Calculated properties

As measured, NbN (phase not stated) has a shear modulus of 156 GPa (isotropic average). As measured, NbN (ε, hexagonal, P63/mmc) has a Young's modulus of 480 GPa.
Task: estimate the PBEsol result for anti-NiAs-type NbN.
Answer: average DOS within approximately ±0.2 eV of the Fermi level 0.292 states/eV per atom, mean carrier speed at the Fermi energy 4.569 10⁵ m/s, G_VRH 191.7 GPa, polycrystalline Young's modulus (Hill) 482.3 GPa, elastic modulus C11 495.4 GPa and elastic modulus C12 278.1 GPa

Q: What does PET-OMat-S (machine-learned potential) give for AlSc4N5 (R-3m)?
A: The frequency of the lowest Γ-point optical mode (negative values denote imaginary frequencies) is 119.3 cm^-1.

Q: What does PBE+D3(BJ) give for a sheet of Ga2SeS (+2% biaxial strain in its plane)?
A: The computed energy gap is 1.88 eV.

In the lab, InN (P63mc) at ambient pressure shows a volume of 15.39 Å³/atom (diffraction).
Task: estimate the PET-OMAD-S (machine-learned potential) result for indium nitride (InN) (3 GPa).
Answer: V/N 15.2 Å³ per atom

Task: estimate the PBEsol result for indium aluminum antimonide (InAlSb₂) (P4̄m2) (-1% isotropic strain within the (110) plane).
Answer: electron band mass 0.04 mₑ

Q: What does PBEsol give for Fe2CoNi3B6 (Amm2) (-1.5% biaxial strain in the (010) plane)?
A: The distance from cobalt to the furthest atom in its first coordination sphere is 2.130 Å and the strain along the (010) plane normal is 1.921 %.

Q: What does PET-OMat-S (machine-learned potential) give for YSc2GaN4 (I4/mmm)?
A: The G_VRH is 108.4 GPa, the polycrystalline Young's modulus (Hill) is 269.7 GPa, the elastic modulus C11 is 295.2 GPa, the elastic modulus C12 is 80.78 GPa, the elastic modulus C13 is 125.4 GPa and the elastic modulus C33 is 344.2 GPa.

Task: estimate the PBEsol result for lanthanum yttrium scandium oxide (LaYSc₂O₆) (P4/mmm) (at the lattice parameters of LaYGa₂O₆).
Answer: computed energy gap 2.40 eV

Q: What does PBE+D3(BJ) give for tungsten molybdenum telluride (WMo₃Te₈) (Pm) (uniaxial ε_[010] = +2%, ε⊥ = 0)?
A: The average nearest-neighbor distance ⟨dNN⟩ is 2.740 Å, the min. Mo–1NN distance is 2.701 Å and the distance from molybdenum to the furthest atom in its first coordination sphere is 2.892 Å.

Task: estimate the PBE result for La₂Mn₂Ni intermetallic (Cmce).
Answer: enthalpy of formation 0.08 eV/atom

Task: estimate the PBE result for RhHgPb4 (I422) (+0.75% uniaxial strain along [100]).
Answer: V/N 26.2 Å³ per atom

Q: What does PBE give for GaInPSb (R3m)?
A: The cell length a is 4.286 Å, the c is 21.43 Å, the theoretical density is 4.929 g/cc, the average nearest-neighbor distance ⟨dNN⟩ is 2.594 Å, the min. P–1NN distance is 2.559 Å and the distance from phosphorus to the furthest atom in its first coordination sphere is 2.568 Å.